Calculated properties

HISS gives Al7PAs6 in R3m (on the lattice of Ga7PAs6) a calculated energy band gap of 2.35 eV.
DFT (PBEsol) gives tetragonal In2Se5 in #87 an E_f of -0.33 eV per atom.
DFT (LDA) predicts that L10 IrNb has an electronic density of states near the Fermi level (within about 0.4 eV) of 0.805 states/eV per atom.
TASK gives B3N2As in I-4m2 (-3.6% uniaxial strain along [001]) a calculated energy band gap of 1.57 eV.
DFT (r2SCAN) gives tetragonal ZnAgLi2Ba in #107 a theoretical density of 4.274 g cm⁻³, a ⟨dNN⟩ of 2.928 angstrom, a unit-cell edge length a of 4.484 angstrom, a lattice constant c of 12.54 angstrom and a mean distance between the lithium site and the 4 closest atoms of 2.844 angstrom.
PET-OMAD-S (machine-learned potential) predicts that cubic GaBa2SbO6 in #225 has a cell volume per atom of 13.1 Å^3/atom.
PET-OMat-S (machine-learned potential) gives tetragonal PtCoY2C in #123 a bulk elastic modulus of 120 GPa.
revTPSS gives cubic ordered Mg0.75Zn0.25O in #221 a calculated energy band gap of 2.26 eV.
In the lab, unstrained LuPO4 (I41/amd) shows an optical gap of 8.6 eV (host exciton creation energy). sX-LDA gives xenotime-type lutetium phosphate (uniaxially strained by -1.5% along [001]) a calculated smallest direct gap of 7.844 eV.
hybrid DFT (HSE06) gives trigonal RhIrBaO6 in #149 (uniaxial ε_[0001] = +1%, ε⊥ = 0) (remark: doubtful) a calculated smallest direct gap of 0.729 eV.
DFT (r2SCAN) predicts that rhombohedral AgLi4Cl5 in #160 (uniaxially strained by -1% along [1-100]) has a mean transverse strain ε_trans of 0.359 %.
optPBE-vdW gives trigonal V2TiTa3C6 in #156 an electronic density of states near the Fermi level (within about 0.4 eV) of 0.427 states/eV per atom.
GAM predicts that BaTiN2 in P4/nmm (remark: without LO-TO splitting) has a highest optical phonon frequency at Γ of 759 1/cm.
DFT (r2SCAN) gives rhombohedral Nb4Zr in #166 a theoretical density of 8.143 g cm⁻³, a ⟨dNN⟩ of 2.815 angstrom, a unit-cell edge length a of 4.760 angstrom, a lattice constant c of 14.43 angstrom and a mean distance between the zirconium site and the 8 closest atoms of 2.944 angstrom.
hybrid DFT (HSE06) predicts that tetragonal HfTiCN in #99 has a calculated energy band gap of 0.00 eV.
r²SCAN+SOC predicts that hexagonal hafnium lead carbide (Hf2PbC) in #194 (biaxial ε∥ = +1.5%, (0001) plane) has an electronic density of states near the Fermi level (within about 0.2 eV) of 0.370 states/eV per atom, a strain energy per atom of 7.297 meV per atom and an avg. in-plane stress (+ = tension) of 4.318 GPa.
mBJ gives tetragonal AlInBeSe4 in #82 an effective mass of electrons of 0.25 m_0.
DFT (PBEsol) gives SrCaNBr in P2/m a Sr–neighbour distance averaged over the 3 closest atoms of 2.569 angstrom and a Ca–neighbour distance averaged over the 3 closest atoms of 2.488 angstrom.
PET-MAD-S 1.6 (machine-learned potential) predicts that InAlBi2 in R3m (on the lattice of InAlSb2) has a lowest Γ-point phonon frequency excluding acoustic modes (imaginary reported as negative) of 18.82 1/cm.
vdW-DF3-opt2 gives hexagonal Ni2La2GeAs in #187 a cell volume per atom of 20.6 Å^3/atom.
DFT (r2SCAN) predicts that Ti2Ta2Ru in I4/mmm (on the lattice of Ti2Mo2Ru) has a ⟨dNN⟩ of 2.673 angstrom and a mean distance between the tantalum site and the 14 closest atoms of 2.913 angstrom.
DFT (PBEsol) gives monoclinic BeMg2S3 in #9 ([010]–[001] shear strain: +1.5%) (remark: without LO-TO splitting) a highest optical phonon frequency at Γ of 521 1/cm.
PET-MAD-S 1.6 (machine-learned potential) gives Mo6N in P-31m a cell volume per atom of 14.5 Å^3/atom.
DFT (PBEsol) gives tetragonal AgCuCa10 in #139 (biaxial ε∥ = -1.2%, (110) plane) an electronic density of states near the Fermi level (within about 0.4 eV) of 1.024 states/eV per atom, a strain energy per atom of 1.299 meV per atom and an avg. in-plane stress (+ = tension) of -0.571 GPa.